Formula; Symmetry; Case; Theory; Remark; Result; observed
Bi2Ga2Al2Se9; Pbam; -; PBEsol; -; direction-averaged hole mass mh (harmonic mean) 1.541 m_e; -
ordered Ba0.5Sr0.5TiO3; P4mm; -; revPBE; -; direction-averaged hole mass mh (harmonic mean) 1.198 m_e; -
MgCdSSe; P3m1; +1.2% uniaxial strain along [11-20]; PBEsol+D3(BJ); -; direction-averaged hole mass mh (harmonic mean) 0.475 m_e; -
Cd4SeSTe2; Pm; -; LAK; -; direction-averaged hole mass mh (harmonic mean) 0.286 m_e; -
RbF; -; sheet; PBEsol; doubtful; direction-averaged hole mass mh (harmonic mean) 1.742 m_e; -
InGa2AlO6; R3; -; PBE+D3; doubtful; direction-averaged hole mass mh (harmonic mean) 1.520 m_e; -
Ge2N2O; Cmc21; -3% biaxial strain in the (010) plane, other dimensions held; AM05; -; direction-averaged hole mass mh (harmonic mean) 1.516 m_e; -
Sn2S3Se; Pm; +3% biaxial strain in the (100) plane; PBE+D3; -; direction-averaged hole mass mh (harmonic mean) 0.507 m_e; -
vacancy-ordered double perovskite rubidium hexachlorostannate; -; uniaxial [110] strain of +3%, laterally clamped; AM05; doubtful; direction-averaged hole mass mh (harmonic mean) 1.747 m_e; -
TaVO5; Pmn21; on the lattice of TaNbO5; PBEsol; -; direction-averaged hole mass mh (harmonic mean) 2.407 m_e; -
ZnSiO3; R32; -1% biaxial strain in the (0001) plane; PBE; doubtful; direction-averaged hole mass mh (harmonic mean) 1.311 m_e; -
La2S2Te; I4/mmm; -; PBEsol; -; direction-averaged hole mass mh (harmonic mean) 0.341 m_e; -
Ba3ZrTi2O9; Amm2; -; LDA; doubtful; direction-averaged hole mass mh (harmonic mean) 1.388 m_e; -
TiSiO4; P2; -3.6% uniaxial strain along [010], other dimensions held; PBEsol+U; doubtful; direction-averaged hole mass mh (harmonic mean) 2.232 m_e; -
B-Nb2O5; C2/c; -0.5% uniaxial strain along [100]; PBE; -; direction-averaged hole mass mh (harmonic mean) 3.468 m_e; -
ordered MgSe0.75S1.25; P1; -; PBE; doubtful; direction-averaged hole mass mh (harmonic mean) 0.353 m_e; -
cubic HfO2; Fm-3m; -; PBEsol; -; "direction-averaged hole mass mh (harmonic mean) 0.706 m_e; arithmetic mean of the Voigt and Reuss shear moduli 120.7 GPa; polycrystalline Young's modulus (Hill) 315.4 GPa; elastic stiffness coefficient c11 595.8 GPa; elastic stiffness coefficient c44 72.49 GPa"; HfO2 (P21/c): shear modulus = 109.2 GPa (powder, sonic resonance at room temperature), Young's modulus = 283.6 GPa (powder, sonic resonance at room temperature)
ScGa2AlO6; R3; -; PBE; -; direction-averaged hole mass mh (harmonic mean) 2.203 m_e; -
Cu2ZnTiS4 (copper zinc titanium sulfide); I-42m; -; vdW-DF-cx; doubtful; direction-averaged hole mass mh (harmonic mean) 2.902 m_e; -
LiMnPO4; Pnma; +3% uniaxial strain along [001]; PBEsol+U; not the ground state; "direction-averaged hole mass mh (harmonic mean) 2.286 m_e; largest local magnetic moment (spin contribution) 4.677 μB"; unstrained LiMnPO4 (olivine, Pnma): ordered moment = 5.2 μB (for Mn, neutron diffraction)
magnesium metasilicate ilmenite; -; (0001) in-plane biaxial strain of -3%, no out-of-plane cell relaxation; mBJ; doubtful; direction-averaged hole mass mh (harmonic mean) 3.760 m_e; -
tantala; Cmmm; -2% (100) biaxial strain; PBEsol; -; direction-averaged hole mass mh (harmonic mean) 2.054 m_e; -
SiGe; C2/c; at 1 GPa; MS2; -; direction-averaged hole mass mh (harmonic mean) 0.195 m_e; -
TaSbO5; I4mm; -; LAK; doubtful; direction-averaged hole mass mh (harmonic mean) 1.498 m_e; -